Formula	Space group	System	Functional	Remark	Result	measured
SiO2	P21	under an applied pressure of 4 GPa	non-SCC DFTB (tight binding)	-	volume 11.8 Å^3/atom	SiO2 (P3121) at ambient pressure: volume 12.58 Å³/atom (diffraction)
VCo3Al2	P4/mmm	[001] axis strained uniaxially by +1.2%	GGA-PBEsol	-	lattice parameter a 2.808 Å; lattice constant c 8.725 Å; D_calc 6.800 g/cc; average distance from each atom to its closest neighbor 2.446 Å; minimum first-shell distance around Co 2.443 Å; distance from cobalt to the furthest atom in its first coordination sphere 2.940 Å	-
NaAcTe2	P63/mmc	-	PET-MAD-S 1.6 (machine-learned potential)	-	lowest ω_opt(Γ) (< 0 if imaginary) 11.51 cm-1	-
InGaAlAs3	Pmm2	-	PET-OMat-S (machine-learned potential)	-	ΘD (elastic) 296.4 K	-
NiGeO3	R-3	-	MACE-MPA-0 (machine-learned potential)	-	G_Hill 99.59 GPa; Hill-averaged Young's modulus 257.5 GPa; elastic tensor component C11 368.8 GPa; elastic tensor component C12 149.8 GPa; elastic tensor component C13 123.8 GPa; elastic tensor component C33 335.4 GPa	-
NaTlSeS2	Cc	-	r²SCAN	-	longitudinal acoustic velocity (polycrystalline average) 2.628 km s⁻¹; transverse wave speed cT in a polycrystalline solid 1.401 km s⁻¹; ΘD (elastic) 154.4 K	-
ScNb2Si	P4/mmm	-	PET-OMat-S (machine-learned potential)	-	volume 17.7 Å^3/atom	-
LaTaO4	I41/a	+2.4% biaxial strain in the (001) plane	PET-OMat-S (machine-learned potential)	without LO-TO splitting	highest optical phonon frequency at Γ 786 cm-1	unstrained LaTaO4 (P21/c): highest zone-centre phonon 832 cm⁻¹ (polycrystal, 97.5% dense, infrared reflectivity fit)